According to optB88-vdW, PdAs2 (Pnnm) has a cell volume per atom of 20 Å3/atom. Experiment gives PdAs2 (Pa-3) a volume of 17.87 Å³/atom (diffraction).